DFT results

orthorhombic ordered Zr0.5Ti0.5GeSi (space group F222) / PET-MAD-S 1.6 (machine-learned potential) / bulk elastic modulus 112 GPa
monoclinic ordered WSe1.75Te0.25 (space group Pm) / GFN1-xTB (tight binding) / bulk elastic modulus 61 GPa
monoclinic AgCuGeSe3 (space group Cm) / MACE-MPA-0 (machine-learned potential) / bulk elastic modulus 49 GPa
monoclinic MgCdZnO3 (space group Cm) / MACE-MPA-0 (machine-learned potential) / bulk elastic modulus 102 GPa
La4Hf2ZrO12 (space group R-3) / MACE-MPA-0 (machine-learned potential) / bulk elastic modulus 143 GPa
trigonal Sc2Ge2Se3S2 (space group P-3m1) / rVV10 / bulk elastic modulus 44 GPa
monoclinic ordered Hf0.25Zr0.25Ti0.5O2 (space group Pm) / PBEsol / bulk elastic modulus 44 GPa
rhombohedral ScAlO3 (space group R3c) / PBE / bulk elastic modulus 180 GPa; vs measured: ScAlO3 (Pnma): bulk modulus = 218 GPa (isothermal equation of state from diffraction to 5.2 GPa)
Sn3PbGe4Si4 (space group P1) / PET-MAD-S 1.6 (machine-learned potential) / bulk elastic modulus 58 GPa
Hf2TaTiSi8 (space group Pm) / PET-MAD-S 1.6 (machine-learned potential) / bulk elastic modulus 137 GPa
orthorhombic YFeNi2Pt2 (space group Amm2) / SevenNet-0 (machine-learned potential) / bulk elastic modulus 158 GPa
In2Al5GaN2As6 (space group Cm) / PET-OMAD-S (machine-learned potential) / bulk elastic modulus 77 GPa
LiNbO3-type MgTiO3 / MACE-MPA-0 (machine-learned potential) / bulk elastic modulus 155 GPa; vs measured: MgTiO3 (R-3): bulk modulus = 161 GPa (single crystal, high-pressure single-crystal X-ray diffraction)
GeC3Si4O16 (space group C2) / MACE-MPA-0 (machine-learned potential) / bulk elastic modulus 40 GPa
MnCuZn2 (space group P4/mmm) / SevenNet-l3i5 (machine-learned potential) / bulk elastic modulus 106 GPa
monoclinic In3AlGa2N6 (space group Cm) / PET-OMat-S (machine-learned potential) / bulk elastic modulus 142 GPa
orthorhombic CuAl5O8 (space group Pmna) / MACE-MPA-0 (machine-learned potential) / bulk elastic modulus 206 GPa
cubic ThP (space group Pm-3m) / r2SCAN / bulk elastic modulus 110 GPa; vs measured: ThP (Fm-3m): bulk modulus = 137 GPa (high-pressure X-ray diffraction)
rock-salt SnTe (space group Fm-3m) / r2SCAN / bulk elastic modulus 44 GPa; vs measured: bulk modulus = 43.5 GPa (cubic, 300 K)
cubic ordered Cd0.25Hg0.75Te (space group P-43m) / Stillinger-Weber (force field) / bulk elastic modulus 42 GPa
YSc4Al2InN8 (space group Pm) / SevenNet-l3i5 (machine-learned potential) / bulk elastic modulus 152 GPa
K2NaAlP2 (space group Ibam) / PBE / bulk elastic modulus 25 GPa
Rh (space group Fm-3m) / r2SCAN / bulk elastic modulus 283 GPa; vs measured: bulk modulus = 270.4 GPa (measurement temperature between 1 and 300 K)
monoclinic Li3AlGa2O6 (space group C2/m) / MACE-MPA-0 (machine-learned potential) / bulk elastic modulus 138 GPa
tetragonal YScP2O8 (space group I-4m2) / PBE / bulk elastic modulus 142 GPa
monoclinic Cr3Fe4 (space group C2/m) / SevenNet-0 (machine-learned potential) / bulk elastic modulus 130 GPa
cubic MgO (space group Fm-3m) / PBEsol / bulk elastic modulus 161 GPa; vs measured: bulk modulus = 160 GPa (periclase, single crystal, 298 K, adiabatic)
tetragonal Mn2FeCoNi12 (space group I4/mmm) / MEAM (force field) / bulk elastic modulus 183 GPa
orthorhombic ordered Mg0.75Zn0.25F2 (space group Immm) / PBEsol / bulk elastic modulus 101 GPa
Cd5S2Se2Te (space group Imm2) / PBEsol / bulk elastic modulus 53 GPa
monoclinic Ga2AlP2As (space group Cm) / SevenNet-0 (machine-learned potential) / bulk elastic modulus 75 GPa
K5Ca2Bi3 (space group I4/mmm) / PBE / bulk elastic modulus 16 GPa